First-principles data

Calculations on calcium scandate (CaSc2O4) in Pnma with DFT-r2SCAN yield a bulk modulus of 158 GPa.
With r²SCAN+rVV10, we obtain for the (120) surface of Na-Tl-Bi compound NaTlBi4 in Cmcm a surface energy of 0.37 J/m².
Calculations on the potassium zinc phosphide K4ZnP2 in R-3m with DFT-r2SCAN yield a shear modulus of 9 GPa and a Young's modulus of 23 GPa.
Calculations on a neutral vacancy on the Te sublattice in magnesium zinc telluride Mg3ZnTe4 in P-43m (in the tellurium-rich limit) with r²SCAN+rVV10 yield a formation energy of 3.75 eV.
As measured, LaC2 (I4/mmm) has a volume of 16.95 Å³/atom (diffraction). Calculations on α-lanthanum dicarbide with DFT-r2SCAN yield a volume of 17.1 Å³ per atom.
Calculations on AlSiTe3 in P-31m with DFT-r2SCAN yield a formation energy of -0.34 eV per atom.
With DFT-r2SCAN, we obtain for the Y-Mn-Co compound Y2Mn5Co12 in R-3m a density of 7.52 g/cm³, an energy above competing phases of 110 meV/atom, a cohesive energy of 4.32 eV/atom and a states at Fermi level of 0.42 per eV per atom.
With r²SCAN+rVV10, we obtain for Ni2V4O9 in P-3c1 a bulk modulus of 219 GPa.
Calculations on the molybdenum nickel nitride Mo3Ni3N in Fd-3m with r²SCAN+rVV10 yield a volume of 11.6 Å³ per atom.
With DFT-r2SCAN, we obtain for the (0001) surface of V-Ru-Zn compound V4Ru5Zn in R-3m a work function of 4.63 eV.
Calculations on Sb2Te2S in R-3m (start: HSE06) with G0W0 from HSE06 yield a least direct gap by G0W0 from HSE06 of 0.44 eV and an excess of the least direct gap over the band gap by G0W0 from HSE06 of 0.00 eV.
Calculations on P at the Se position in SiSeS in P21/c with the study of a defect (r²SCAN+rVV10, against HSE06's band edges) yield a defect's formation energy in mid-gap, under the growth that favours it of 1.19 eV.
As measured, BaClF (P4/nmm) has a volume of 23.25 Å³/atom (diffraction). With r²SCAN+rVV10, we obtain for PbFCl-type barium fluorochloride a volume of 22.9 Å³ per atom.
In the lab, PbSe (Fm-3m) shows a density of 8.15 g/cm³ (cubic). With optB86b-vdW, we obtain for rock-salt lead selenide in Fm-3m a density of 8.15 g/cm³ and an energy above competing phases of -307 meV/atom.
With G0W0 with spin-orbit coupling, we obtain for the indium gallium bromide InGaBr4 in P2/c a calculated band gap of 4.80 eV.
Calculations on a neutral vacancy on the Se sublattice in platinum diselenide (PtSe2) in R-3m (in the selenium-rich limit) with r²SCAN+rVV10 yield a formation energy of 2.21 eV.
In the lab, V5Si3 (I4/mcm) shows a volume of 13.21 Å³/atom (diffraction). With the RPA on the volume (on r²SCAN's orbitals), we obtain for tetragonal pentavanadium trisilicide a volume by the RPA of 13.16 Å³ per atom.
With DFT-PBEsol, we obtain for the lanthanum platinum boride La2Pt4B in P21/m a bulk modulus of 126 GPa.
With Boltzmann equation in PET-MAD, on a structure that the potential relaxed and DFT didn't, we obtain for CaGa2P2 in P63/mmc (temperature: 300) a share of the lattice thermal conductivity that is tunnelling between modes at 300 K by the Boltzmann equation in a learned potential of 2.13 %, a share of the heat-carrying phonons' scattering that is by four-phonon collisions at 300 K by the Boltzmann equation in a learned potential of 5.0 %, a free path beyond which half of the heat is carried at 300 K by the Boltzmann equation in a learned potential of 34.7 nm, a lattice thermal conductivity along a at 300 K by the Boltzmann equation in a learned potential of 9.11 W/(m K), a lattice thermal conductivity along b at 300 K by the Boltzmann equation in a learned potential of 9.11 W/(m K) and a lattice thermal conductivity along c at 300 K by the Boltzmann equation in a learned potential of 7.44 W/(m K).
With r²SCAN+rVV10, we obtain for the Ba-Au-Bi compound Ba8AuBi5 in I-4 a density of 6.65 g/cm³, an energy above competing phases of 11 meV/atom and a cohesive energy of 3.60 eV/atom.
Calculations on In4HgP4S in R3m with r²SCAN+rVV10 yield a volume of 25.5 Å³ per atom.
Calculations on beta-zinc molybdate with DFT-r2SCAN yield a bulk modulus of 148 GPa.
With DFT-r2SCAN, we obtain for the (110) surface of Ni-Rh-Al compound NiRhAl2 in P4/mmm (non-spin-polarized) a work function of 4.83 eV.
Calculations on a neutral vacancy on the S sublattice in BeAg2SiS4 in I-4 with DFT-r2SCAN yield a change of the net moment by a vacancy of 0.00 μB.